Computed values

SnTiSe4, sheet / WC / WF 5.87 eV
MnBiTe3 (C2/m, monoclinic) / DFT-LDA / magnetic moment per atom 0.00 Bohr magnetons per atom
In3NiY10 (P63/mmc, hexagonal) / DFT (PBE) / lattice constant a 9.806 Å / length of lattice vector c 9.642 Å
YErV2O8 (I-4), -1.5% biaxial strain in the (001) plane / DFT (PBEsol) / ε_zz (z normal to the (001) plane) 1.433 %
cubic perovskite lead metastannate (Pm-3m, cubic), P = 3 GPa / DFT (PBE) / calculated E_g 1.75 eV [expt.: PbSnO3 (Fd-3m) at ambient pressure: band gap = 2.8 eV (powder, UV-vis diffuse reflectance)]
ordered Sn0.5Si0.5O2 (Cc, monoclinic) / mBJ / CBM effective mass 0.72 mₑ
HfNbAlC (P-3m1) / DFT (PBEsol) / calculated E_g 0.00 eV
scandium chloride (ScCl3) (R-3, rhombohedral), +4.5% (0001) biaxial strain / PBE+D3(BJ) (remark: without LO-TO splitting) / top zone-centre optical mode 325 cm⁻¹
Pd2Ca2Ge (Fdd2, orthorhombic), +0.5% (100) biaxial strain / CHGNet 0.3.0 (machine-learned potential) / mean atomic volume 21.8 Å³ per atom
Co3HfP2 (P6/mmm, hexagonal) / PET-OMat-S (machine-learned potential) / ΔH_f -0.67 eV atom⁻¹
ordered CuSe0.5Te0.5 (P-6m2, hexagonal), ε_[0001] = -0.8%, uniaxial / DFT (PBEsol) / density of states within about 0.2 eV of the Fermi energy 0.539 states/eV per atom / Fermi-surface average of v_F 6.873 10⁵ m/s / energy difference ΔE with respect to the unstrained lattice 0.310 meV/atom / longitudinal stress in uniaxial tension (+) or compression (−) -0.558 GPa
HgCd4SSe4 (R3m, rhombohedral), P = 2 GPa / DFT (PBEsol) / mean atomic volume 26.7 Å³ per atom
NaO4I (I41/a, tetragonal), uniaxial ε_[110] = +2.4%, ε_⊥ = 0 / DFT-LDA / min. optical phonon freq. at Γ (imag. as negative) 93.87 cm⁻¹
AuInI4 (C2/m), at 1 GPa / MACE-MPA-0+D3(BJ) (machine-learned potential) / mean atomic volume 32.3 Å³ per atom
ScAgO2 (I41/amd, tetragonal) / LDA (VWN) (remark: doubtful: the gap is so narrow that the bands may be inverted) / hole conductivity effective mass (directional harmonic mean) 1.243 mₑ
R-phase bismuth ferrite, +1.5% (0001) biaxial strain, out-of-plane dimension fixed / PBE+U / magnetic moment per atom 0.00 Bohr magnetons per atom [expt.: BiFeO3 (perovskite): saturation moment per atom = 0.01 μB (in a saturating field, 5 K, weak ferromagnetism of canted antiferromagnet, epitaxial film, SQUID magnetometry)]
NbAlPb2O6 (P4/mmm, tetragonal) / DFT (PBEsol) (remark: without LO-TO splitting) / top zone-centre optical mode 716 cm⁻¹
TaBiBa2O6 (P4/mmm, tetragonal) / DFT (PBEsol) / mean atomic volume 16.0 Å³ per atom
tantalum diselenide (TaSe2), sheet / DFT (PBE) / density of states within about 0.2 eV of the Fermi energy 0.807 states/eV per atom / in-plane ⟨Y_2D⟩ 86.72 N/m
Sn4Ag3Pt (P2/m, monoclinic) / PET-OMAD-S (machine-learned potential) (remark: without LO-TO splitting) / top zone-centre optical mode 199 cm⁻¹
delta-Al3Pd2 (P-3m1, trigonal), -1.5% (11-20) biaxial strain / MEAM (force field) / energy difference ΔE with respect to the unstrained lattice 4.003 meV/atom / mean biaxial stress (tension positive) -2.962 GPa
TaCa3O4 (Pm-3m, cubic) / HSEsol / calculated E_g 0.00 eV
Bi2Te3, sheet, +3% uniaxial strain along a shortest lattice vector, other dimensions held / HSE06@PBE / calculated E_g 1.24 eV
Zn6SeTe5 (P3m1, trigonal) / DFT (PBEsol) / theoretical density 5.713 g/cm³ / ⟨d_NN⟩ 2.575 Å / lattice constant a 4.237 Å / length of lattice vector c 20.73 Å / mean distance d_avg of the 4 nearest atoms from the Zn site 2.595 Å